Q: What does DFT-HSE06 give for HfMoS3Te (space group P3m1)?
A: The computed band gap is 0.00 eV.

Q: What does SevenNet-0 (machine-learned potential) give for BiAsO4 (bismuth arsenate) (space group Pbcn)?
A: The volume is 13.6 Å³ per atom.
When BiAsO4 (P21/c) is measured, the volume is 13.35 Å³/atom (diffraction).